Simulation summary

Task: estimate the B3LYP result for cubic ScNi [Pm-3m, No. 221].
Answer: heat of formation -0.6 eV atom⁻¹
When ScNi (Pm-3m) is measured, the formation enthalpy is -89.3 kJ/mol, or -0.463 eV per atom (give or take 0.024, by direct synthesis calorimetry).

Q: What does G0W0@r2SCAN give for BiSeI [Pnma] (on the r2SCAN+rVV10 structure)?
A: The theoretical lowest direct bandgap is 2.39 eV.
Experimentally, BiSeI (Pnma) has a smallest direct gap of 1.39 eV (film, room-temperature photoluminescence peak).

Task: estimate the revPBE+D3 result for corundum-type chromia.
Answer: heat of formation -1.9 eV atom⁻¹
Measurements on Cr2O3 (R-3c) find a formation enthalpy of -1139.7 kJ/mol (298 K).

Task: estimate the r2SCAN+D4 result for rocksalt strontium selenide.
Answer: highest phonon frequency as q → 0 including the nonanalytic term 204 cm-1 and zone-center LO phonon frequency 204 cm-1
When it is measured, the zone-centre LO phonon is 201 cm⁻¹.

Task: estimate the r2SCAN result for Heusler Ru2MnSi [Fm-3m, No. 225].
Answer: heat of formation -0.6 eV atom⁻¹

Task: estimate the vdW-DF2 result for cubic rhodium [Fm-3m, No. 225].
Answer: polycrystalline shear modulus G 109 GPa, polycrystalline elastic modulus E 275 GPa, orientation-averaged Poisson's ratio 0.262, second-order elastic constant C11 304 GPa, second-order elastic constant C12 137 GPa and second-order elastic constant C13 137 GPa
In experiments on Rh (Fm-3m), the shear modulus is 147 GPa (fcc), the Young's modulus is 378 GPa (fcc, 293 K, dynamic), the Poisson's ratio is 0.26 (fcc), the C11 is 413 GPa (single crystal) and the C12 is 194 GPa (fcc, 300 K).

Task: estimate the SCAN result for orthorhombic Cs2Cd3Te4 [Ibam, No. 72].
Answer: heat of formation -0.8 eV atom⁻¹

Q: What does r2SCAN+U give for nickel orthosilicate spinel?
A: The second-order elastic constant C33 is 373 GPa, the second-order elastic constant C44 is 109 GPa and the second-order elastic constant C66 is 109 GPa.
As measured, it has a C44 of 106 GPa (single crystal, 293 K, Brillouin spectroscopy).

Q: What does SCAN give for Tl3CuNb2Se12 [P21/c]?
A: The unit-cell edge length a is 9.679 angstrom, the lattice constant b is 13.513 angstrom, the cell parameter along the c axis is 17.041 angstrom and the β is 118.16 deg.

Task: estimate the revPBE result for rocksalt europium sulfide.
Answer: net magnetization 3.5 μB per atom
Experiment gives it a saturation moment per atom of 3.44 μB (NaCl type, 0 K).

Task: estimate the r2SCAN+D4 result for rocksalt scandium nitride [Fm-3m, No. 225].
Answer: unit-cell edge length a 4.484 angstrom
When it is measured, a = 4.502 Å (rocksalt).

Q: What does rev-vdW-DF2 give for D022 niobium trialuminide?
A: The average volume per atom is 16 Å³ per atom.